Computed values

Q: What does vdW-DF2 give for CsLiSO4 (lithium cesium sulfate) in F-43m?
A: The volume is 17.7 Å³/atom.
Measurements on CsLiSO4 (Pnma) find a volume of 16.19 Å³/atom (diffraction).